DFT results

- Al3Sc2Ta2 (P6/mmm, #191): WC (remark: doubtful: it includes the strain energy of another functional's geometry) formation energy -0.33 eV per atom
- EuLi2Nb2O7 (Cmcm, #63): PBE+U magnetic moment per atom 0.00 Bohr magnetons per atom
- AlInGa4P4As2 (Cm), +2% biaxial strain in the (100) plane: DFT-PBEsol maximum first-shell Al–neighbour separation r_max 2.464 Å, out-of-plane strain normal to (100) -0.970 %
- Bi5SbTe6 (P3m1, #156): PBE+D3(BJ) cell volume per atom 33.2 Å³ per atom
- NbS2Se2W (P3m1, #156), +3% biaxial strain in the (0001) plane: optB88-vdW density of states within about 0.2 eV of the Fermi energy 0.521 states/eV per atom
- In6MnO9Si2 (Fm-3m, #225): PBE+U cell length a 10.19 Å
- ordered CsSn0.5Ge0.5Br3 (P4/m, #83), +2.4% biaxial strain in the (100) plane, other dimensions held: DFT-PBEsol hole effective mass (harmonic mean over directions) 0.057 m_e, E_strained − E_unstrained 6.437 meV/atom, mean in-plane stress σ∥ (positive = tensile) 1.197 GPa
- TiTaC2 (R-3m), -0.5% biaxial strain in the (0001) plane: SevenNet-0 (machine-learned potential) cell volume per atom 10.7 Å³ per atom
- CW (R3m, #160), -1.2% biaxial strain in the (0001) plane: DFT (LDA) cell volume per atom 9.9 Å³ per atom; vs expt.: unstrained CW (P-6m2): volume = 10.38 Å³/atom (diffraction)
- α-GaHO2, +0.75% uniaxial strain along [010]: DFT-PBEsol maximum first-shell H–neighbour separation r_max 1.042 Å, average transverse strain -0.189 %
- Te (C2/m, #12), at 4 GPa: PET-OMAD-S (machine-learned potential) cell volume per atom 27.7 Å³ per atom; vs expt.: Te (P3121) at ambient pressure: volume = 34.00 Å³/atom (diffraction)
- HfN3NbZr (Imm2, #44), +0.8% biaxial strain in the (001) plane: DFT-PBE cell volume per atom 11.6 Å³ per atom
- Mn2O7Ta2 (Fd-3m, #227), spins ferromagnetic: DFT-PBEsol magnetic moment per atom 0.91 Bohr magnetons per atom
- ordered PtS0.75Se1.25 (P3m1, #156), -2.4% biaxial strain in the (0001) plane: DFT (LDA) computed Eg 0.00 eV
- CsCl-type AuMg, +3% biaxial strain in the (111) plane, other dimensions held: PET-OMat-S (machine-learned potential) (remark: without LO-TO splitting) top zone-centre optical mode 180 cm⁻¹
- Nb (Im-3m, #229): DFT-PBEsol density of states within about 0.2 eV of the Fermi energy 1.478 states/eV per atom, avg. Fermi velocity vF 5.738 10⁵ m/s, orientationally averaged unscreened plasma frequency 9.425 eV, ⟨ρλ⟩ (orientational average) 3.835 10⁻¹⁶ Ω m²; vs expt.: plasma energy = 7.91 eV (from infrared Drude fit, optical), product of resistivity and mean free path = 3.7 10⁻¹⁶ Ω m² (the empirical constant of Goodman and Kuhn)
- PbFCl-type ClNdO: DFT-PBEsol density of states within about 0.2 eV of the Fermi energy 1.895 states/eV per atom, DOS spin polarization near EF 100 %, largest single-site spin moment (m_max) 2.856 Bohr magnetons
- ordered Zr0.5Ti0.5PdSi2 (Pm, #6), -2% biaxial strain in the (100) plane: DFT-PBEsol cell volume per atom 15.2 Å³ per atom
- cubic perovskite AgO3Ta, -2% biaxial strain in the (001) plane: HSE06@PBE computed direct gap Eg,dir 4.042 eV
- ordered Sc0.5In0.5N (P4/mmm, #123), +0.5% uniaxial strain along [110]: DFT (LDA) (remark: doubtful) hole effective mass (harmonic mean over directions) 0.499 m_e
- D023 MnPd3 (I4/mmm), spins ferromagnetic: DFT-PBE computed Eg 0.00 eV
- SnWS5 (I4mm): DFT-PBEsol density of states within about 0.2 eV of the Fermi energy 0.389 states/eV per atom
- BiIn5Sb4 (Imm2, #44): DFT-PBEsol maximum first-shell In–neighbour separation r_max 2.897 Å
- O6Si2Sn (C2, #5), +1.8% shear strain between [001] and [010]: DFT-PBEsol E_strained − E_unstrained 0.307 meV/atom, σ_shear 0.385 GPa